{"formula": "Cs2 O12 Ti1 W3", "sg": "R-3m", "xc": "HSE06", "calculated smallest direct band-gap energy Eg,dir [eV]": 3.97}
{"formula": "Al3 Ni1 Zr2(02-21) surface", "sg": "R-3m", "xc": "RPBE", "RPBE molecular adsorption energy of N2 [eV]": -1.28}
{"formula": "As2 Hf1 Sr1(10-14) surface", "sg": "R-3m", "xc": "r2SCAN", "γ_surf [J m⁻²]": 0.58}
{"formula": "As1 C3 Hf4(0001) surface", "sg": "P6_3/mmc", "xc": "the study of adsorption in BEEF-vdW (on RPBE's structures)", "BEEF-vdW ensemble uncertainty in the H adsorption energy [eV]": 0.12}
{"formula": "Ag2 Ni1 O2", "sg": "C2/m", "xc": "r²SCAN+rVV10", "remark": "the magnetic order is undecided", "magnetic moment [μB per atom]": 0.00}
{"formula": "Sc5 Te2", "sg": "Cmcm", "xc": "r2SCAN", "elastic shear modulus [GPa]": 33, "tensile modulus [GPa]": 85}
{"formula": "La4CoIn", "sg": "F-43m", "xc": "LDA", "formation energy per atom [eV/atom]": -0.27}
{"formula": "As1 Cu2 O7 V1", "sg": "Cm", "xc": "r²SCAN+U+rVV10", "formation energy per atom [eV/atom]": -1.48}
{"formula": "As4 Cd2 Ge1(001) surface", "sg": "Pnma", "xc": "RPBE", "remark": "on (001), C next to Cd, O to As", "dissociative adsorption barrier of gas-phase CO2 (RPBE) [eV]": 2.188, "RPBE energy of the CO2 dissociation transition state relative to the gas-phase molecule and clean surface [eV]": 2.19}
{"formula": "brannerite-type MnV2O6", "sg": "C2/m", "xc": "r2SCAN", "cell volume per atom [A^3/atom]": 11.2, "experiment": "volume 11.39 Å³/atom (diffraction)"}
{"formula": "Cr7 Cs24 Nb1 O28", "sg": "P1", "xc": "HSE06", "remark": "the magnetic order is undecided", "highest magnetic moment on any atom [Bohr magnetons]": 2.13, "E(lowest non-FM order) − E(FM) [meV per magnetic atom]": -28.1}
{"formula": "Hf1 Tc1 Ti2", "sg": "Immm", "xc": "r2SCAN", "bulk modulus [GPa]": 144}
{"formula": "Br1 Ce1 N1(001) surface", "sg": "P4/nmm", "xc": "r²SCAN+rVV10", "γ_surf [J m⁻²]": 0.18}
{"formula": "half-Heusler MnCoSb", "xc": "r2SCAN", "bulk modulus [GPa]": 103}
{"formula": "KBaTa2O6", "sg": "Fm-3m", "xc": "r²SCAN+rVV10", "magnetic moment [μB per atom]": 0.00}
{"formula": "Cu8 Ga7 O16 Y1", "sg": "C2/m", "case": "spin polarization neglected", "xc": "r²SCANh", "cell volume per atom [A^3/atom]": 11.3}